CoFe2Mn in No. 63
functional: PET-OMat-S (machine-learned potential)
V/N: 10.2 A^3/atom

Bi2S2Sb2SeTe3, two-dimensional (2D) nanosheet
functional: HSEsol
calculated lowest direct band-gap energy E_dir: 1.184 eV

CHfNW in No. 156, +1.5% uniaxial strain along [0001]
functional: PBEsol
a-axis length: 2.965 Å
c: 5.857 Å
crystal density: 14.46 g/cm3
mean distance to the closest neighbouring atom: 2.211 Å
minimum first-shell distance around W: 2.163 Å
d_max from W to its first coordination shell: 2.192 Å

Li2MnN2 in No. 164, +1.5% uniaxial strain along [1-100], other dimensions held
functional: optB86b-vdW+U
net spin moment: 0.60 μ_B/atom

beta-quartz beryllium difluoride
functional: PBEsol
crystal density: 2.118 g/cm3
mean distance to the closest neighbouring atom: 1.551 Å
a-axis length: 4.884 Å
c: 5.351 Å
d_min(Be–any atom): 1.551 Å
lab value: a = 4.9, c = 5.38 Å (diffraction); BeF2 (amorphous, glass): density = 1.99 g/cm³

simple cubic elemental antimony
functional: PBE
a-axis length: 3.116 Å
crystal density: 6.686 g/cm3
mean distance to the closest neighbouring atom: 3.116 Å
lab value: a = 3.16 Å (diffraction); Sb (R-3m): density = 6.69 g/cm³ (300 K)

Lu4S5O in Cm
functional: MACE-MPA-0+D3(BJ) (machine-learned potential)
remark: without LO-TO splitting
ω_max(Γ): 528 1/cm

sodium metabismuthate (NaBiO3) in No. 161, started as Cc
functional: r2SCAN
calculated lowest direct band-gap energy E_dir: 0.790 eV

TaNbO5 in I4mm
functional: PBEsol
remark: doubtful
direction-averaged hole mass mh (harmonic mean): 1.454 mₑ

BaZnSe2 in P3m1, at 1.5 GPa
functional: PBEsol+D3
calculated band gap Eg: 0.76 eV

PdFe in Pm-3m
functional: LDA
remark: not the ground state
density of states within about 0.2 eV of the Fermi energy: 1.510 states/eV per atom
avg. Fermi velocity vF: 2.747 10⁵ m/s
near-EF spin polarization: -85.01 %
largest on-site spin moment: 2.937 μ_B
lab value: PdFe (CuAu (L1_0) type, ordered, P4/mmm): ordered moment = 2.9 μB (for Fe, extrapolated to 0 K, neutron diffraction and magnetization)

C7Si in No. 215, +2.4% biaxial strain in the (001) plane
functional: MEAM (force field)
total energy per atom referenced to zero strain: 9.845 meV/atom
direction-averaged in-plane stress σip (positive for tension): 10.60 GPa

Ga4TeSe2S in P3m1
functional: PBE+D3(BJ)
CBM effective mass: 0.12 mₑ

GeSiTaTi in No. 47, -3% biaxial strain in the (010) plane
functional: PBE
a-axis length: 3.503 Å
unit-cell parameter b: 4.763 Å
c: 7.347 Å
crystal density: 8.928 g/cm3
mean distance to the closest neighbouring atom: 2.521 Å
minimum first-shell distance around Si: 2.507 Å

Au4AgIn2Sn in Pmm2, -2.25% uniaxial strain along [100]
functional: LDA
density of states within about 0.2 eV of the Fermi energy: 0.319 states/eV per atom

Be4Br3I5 in No. 1, -1.5% biaxial strain in the (001) plane
functional: r2SCAN+D3(BJ)
a-axis length: 6.818 Å
unit-cell parameter b: 6.840 Å
c: 8.428 Å
crystal density: 4.007 g/cm3
mean distance to the closest neighbouring atom: 2.285 Å
minimum first-shell distance around Br: 2.191 Å

CSW in No. 12
functional: PET-MAD-S 1.6 (machine-learned potential)
V/N: 11.7 A^3/atom

In2N3Y in No. 71, +0.8% biaxial strain in the (001) plane
functional: PBE
total energy per atom referenced to zero strain: 1.551 meV/atom
direction-averaged in-plane stress σip (positive for tension): 2.621 GPa

Al4CdO8Sn in No. 12
functional: PBEsol
CBM effective mass: 0.83 mₑ

GaPbPt6 in No. 123, +0.5% biaxial strain in the (100) plane
functional: PBE
density of states within about 0.2 eV of the Fermi energy: 0.530 states/eV per atom
total energy per atom referenced to zero strain: 0.457 meV/atom
direction-averaged in-plane stress σip (positive for tension): 0.888 GPa

TiTaC2 in R-3m
functional: PBE
ab-plane ρ × λ: 9.710 10⁻¹⁶ Ω m²
ρλ along the c-axis: 9.230 10⁻¹⁶ Ω m²

C2GeSi3 in No. 156
functional: rev-vdW-DF2
density of states within about 0.4 eV of the Fermi energy: 0.244 states/eV per atom

TiSiO4 in Cmmm
functional: r2SCAN
E_form: -3.04 eV per atom

cubic sodium magnesium trifluoride
functional: PW91
calculated band gap Eg: 6.11 eV

GeO4Te in No. 65
functional: PBEsol
crystal density: 6.136 g/cm3
mean distance to the closest neighbouring atom: 1.959 Å
a-axis length: 6.761 Å
unit-cell parameter b: 6.812 Å
c: 3.105 Å
mean distance d_avg of the 6 nearest atoms from the Ge site: 1.941 Å

Ir2Pd in I4/mmm, -1.5% uniaxial strain along [001]
functional: PET-MAD-S 1.6 (machine-learned potential)
lowest ω_opt(Γ) (< 0 if imaginary): 125.4 1/cm

In2N5Sc3 in No. 166
functional: PBEsol
E_form: -1.16 eV per atom

LiNbS3 in No. 148, -1.5% uniaxial strain along [1-100]
functional: PET-OMat-S (machine-learned potential)
V/N: 19.9 A^3/atom

PtS4Sn in No. 10
functional: HSE06@PBE
remark: doubtful: the step to a band edge, which was taken from another method's bands, may not hold here
calculated band gap Eg: 1.33 eV

δ-WN in P-6m2
functional: PBEsol
crystal density: 16.27 g/cm3
mean distance to the closest neighbouring atom: 2.185 Å
a-axis length: 2.843 Å
c: 2.886 Å
mean distance d_avg of the 6 nearest atoms from the N site: 2.185 Å
lab value: density = 15940 kg/m³ (hexagonal), a = 2.893, c = 2.826 Å (simple hexagonal, 298 K)

PbFCl-type yttrium oxide chloride, +4.5% biaxial strain in the (110) plane
functional: PBE
total energy per atom referenced to zero strain: 24.01 meV/atom
direction-averaged in-plane stress σip (positive for tension): 4.503 GPa

Mo3Se8W in No. 187
functional: rev-vdW-DF2
V/N: 20.5 A^3/atom